At the PBE0@PBE level, a (11-20)-oriented surface of ordered Cd$_{0.5}$Zn$_{0.5}$Te (P3m1, No. 156) (8.8 Å thick film) shows an electron affinity of 3.04 eV.
At the GGA-PBEsol level, normal spinel MgAl$_2$O$_4$ shows a formation energy of -3.10 eV/atom. Measurements on it find a formation enthalpy of -2299 kJ/mol (298 K, NIST-JANAF thermochemical tables).
According to MACE-MPA-0 (machine-learned potential), InAlGa2O6 (Cm) has a volume of 11.4 Å³/atom.
According to WC, the (110) surface of B2 NiAl (Pm-3m) (22.3 Å film) (remark: doubtful: it includes the strain energy of another functional's geometry) has a surface energy of 1.75 J/m2.
According to GGA-PBE, the neutral point defect Ga$_\text{Te}$ in a sheet of GaTe (calculated in a cell of 36 atoms) (remark: doubtful) has a work function of 4.84 eV.
According to r²SCAN, the point defect Sb$_\text{Nb}$ (site 2 of 2) in TaNb$_2$WO$_8$ (Cmm2, No. 35) (with 25% antimony) has a density of states within about 0.4 eV of the Fermi level of 0.331 states/eV per atom.
At the GGA-PBE level, a (001)-oriented surface of Ni$_3$Cd$_2$Sn$_2$ (C2/m, No. 12) (9.8 Å thick film) shows a calculated band gap of 0.00 eV.
At the r²SCAN level, AlN (F-43m) shows a lattice constant a of 4.370 Å. In the lab, it shows a = 4.35 Å (zincblende).
According to PBE+D3(BJ), a 2D sheet of SnPtS$_2$Se$_2$ (Pm, No. 6) (number of layers: 2) has a mean distance to the nearest neighbour of 2.479 Å, a height between the outermost atoms of 8.315 Å and a mean spacing of the layers of 5.391 Å.
According to r²SCAN+D4, a 2D sheet of BiSbTe$_3$ (P2/m, No. 10) (1L) has an ionization energy of 5.31 eV.
According to MACE-MPA-0 (machine-learned potential), a neutral Sc interstitial in ScTe (P63/mmc) (32-atom cell, Te-rich) has a formation energy of 4.20 eV.
According to GGA-PBEsol, the neutral point defect V$_\text{Li}$ in LiPdGa$_2$ (Fm-3m, No. 225) (32-atom cell, μ$_i$ = μ$_i$(pure element)) has a formation energy of 0.61 eV.
At the GGA-PBE level, the neutral point defect V$_\text{Sn}$ in rock-salt SnP (calculated in a cell of 32 atoms) shows a mean outward shift of the defect site's first shell of neighbours of 0.096 Å and a largest shift of a host atom of 0.096 Å.
According to GGA-PBE, a (010)-oriented surface of MoPAs (Cmc2$_1$, No. 36) (11.6 Å thick film) has a surface energy of 0.95 J/m2.
At the GGA-PBEsol level, a (10$\bar{1}$0) slab of hexagonal ThNa$_2$F$_6$ (P$\bar{6}$2m) (20.7 Å thick layer) shows an ionization energy of 7.87 eV.
According to r²SCAN+SOC, the point defect Zn$_\text{Cu}$ (6-fold site) in LuCu$_5$ (F-43m, No. 216) (1 of 20 replaced) has a density of states within about 0.4 eV of the Fermi level of 0.454 states/eV per atom.